Computed values

hexagonal NaSnP (P63mc, hexagonal) by HSE06 => theoretical VBM–CBM gap 1.0 eV [expt.: band gap 0.95 eV (powder, diffuse reflectance)]
trigonal ZnZrSe2S (P-3m1, trigonal) by HSE06 => theoretical VBM–CBM gap 1.3 eV
CaSnF6 (R-3) by rev-vdW-DF2 => theoretical VBM–CBM gap 5.5 eV
monoclinic Si41C39 (Cm, monoclinic) by an optimally tuned hybrid => theoretical VBM–CBM gap 3.1 eV